Simulation summary

According to PET-MAD-S 1.6 (machine-learned potential), rhombohedral ordered ZnS₀.₂Te₀.₈ [R3m] has an elastic constant C44 of 23.21 GPa, a Poisson's ratio (Hill average) of 0.283, a longitudinal speed of sound in a polycrystal of 3.961 km/s, a transverse speed of sound in a polycrystal of 2.179 km/s and an elastic Debye temperature of 241.9 K.
At the r²SCAN level, vacancy-ordered double perovskite Rb₂SnCl₆ [Fm3̄m] shows a calculated smallest direct gap of 3.045 eV. Experimentally, it has an optical gap of 4.42 eV (powder, diffuse reflectance).